First-principles data

We ran HSE on Pt substituting for Si in beta-MoSi2 (space group P6222) (1 in 18) (remark: doubtful: it includes the strain energy of another functional's geometry) and found that its substitution energy E_sub is 1.07 eV.
When a neutral Sb vacancy (next to 1 Al, 1 Ga and 2 In) in InGaAlSb3 (space group Cm) (36-atom cell, from the pure elements) is calculated with DFT-LDA (remark: doubtful: it includes the strain energy of another functional's geometry), the E_f is 2.67 eV.
In the lab, Sb2S2Se (alloy, Pnma) shows a band gap of 1.42 eV (film, optical transmission). When Cl_S (3-fold site) in monoclinic Sb2S2Se (space group C2/m, monoclinic) (1 of 12 replaced) is calculated with MS1, the calculated max. energy gap near E_F is 0.994 eV and the calculated E_gap (HOMO-LUMO) is 0.000 eV.
We ran HSE on the orthorhombic CsO (110) surface (space group Cmce, orthorhombic) (8.0-Å-thick slab) and found that its calculated E_gap is 1.92 eV.
When the orthorhombic Hg3STe2 (010) surface (space group Imm2, orthorhombic) (20.1-Å-thick slab) is calculated with HSEsol, the electron affinity (EA) is 4.89 eV.
We ran SevenNet-0 (machine-learned potential) on Ni_Co (site 2 of 3) in monoclinic LuCo3 (space group C2/m, monoclinic) (1 of 27 replaced) and found that its substitution energy E_sub is -0.23 eV.
We ran PET-OMat-S (machine-learned potential) on the orthorhombic HfCoSi (010) surface (space group Pnma, orthorhombic) (5.7-Å-thick slab) and found that its surface energy is 2.31 J/m2.
When Y5CuGa4 (space group P4/mmm) is calculated with GGA-PBEsol, the formation enthalpy is -0.55 eV/atom.
When S_Se in a sheet of TeSe2 (1 of 24 replaced) is calculated with HISS, the E_vac − E_VBM is 5.93 eV.
We ran PBEsol+D3(BJ) on hexagonal UPdSn (space group P6_3/mmc, hexagonal) and found that its magnetic moment is 0.91 μ_B/atom.
When a 2D sheet of orthorhombic NaH3O2 (space group Pbca, orthorhombic) (1-layer) is calculated with optB88-vdW, the electron affinity (EA) is 1.15 eV.
We ran HSE on tetragonal Y3Cu (space group P4/mmm, tetragonal) and found that its electronic DOS in a window of about ±0.4 eV centered on the Fermi energy is 1.034 states/eV per atom.
When CsKNaP (space group P-3m1) is calculated with GGA-PBEsol (remark: doubtful), the orientationally averaged effective hole mass (harmonic average) is 1.187 m_0.
We ran TASK on the (100) surface of RaAgSF (space group P4/nmm) (6.4 Å film) and found that its E_vac − E_VBM is 3.50 eV.
When orthorhombic MgAlInTe4 (space group Ama2, orthorhombic) is calculated with sX-LDA, the orientationally averaged effective hole mass (harmonic average) is 0.471 m_0.
When Fe substituting for Ni in ZrNiBi (space group F-43m) (1 in 8) is calculated with r²SCAN, the electronic DOS in a window of about ±0.4 eV centered on the Fermi energy is 0.555 states/eV per atom.
When Bi2O2Se (space group I4/mmm) is calculated with r²SCAN, the calculated max. energy gap near E_F is 0.833 eV and the calculated E_gap (HOMO-LUMO) is 0.833 eV.
When neutral V_Pd (site 3 of 5) in tetragonal NbPd14Zn (space group P4/mmm, tetragonal) (32-atom supercell) is calculated with r²SCAN, the electronic DOS in a window of about ±0.4 eV centered on the Fermi energy is 0.944 states/eV per atom.
We ran GGA-PBEsol on tetragonal TiCo5Al4 (space group P4/mmm, tetragonal) (remark: without LO-TO splitting) and found that its ω_max(Γ) is 403 cm-1.
When Pt substituting for Ti in TiRuO3 (space group P21/m) (1 in 8) is calculated with HSE12, the calculated E_gap (HOMO-LUMO) is 1.698 eV, the net magnetic moment of the simulation cell (spin only) is 2 μB and the highest spin moment of any atom is 0.675 μB.
We ran MACE-MPA-0 (machine-learned potential) on Li_Co in Heusler MnCo2Si (space group Fm-3m, cubic) (1 of 16 replaced) and found that its substitution energy E_sub is 0.81 eV.
We ran r²SCAN on BaAg2Bi2 (space group P21/m) (remark: doubtful: it includes the strain energy of another functional's geometry) and found that its formation enthalpy is -0.46 eV/atom.
When the (100) surface of GaAl4N5 (space group I-4) (10.4 Å film) is calculated with TASK, the electron affinity (EA) is 3.93 eV.
When the tetragonal Ti8Zn (001) surface (space group I4/mmm, tetragonal) (3.9-Å-thick slab) is calculated with HSE, the calculated min. direct gap is 0.256 eV.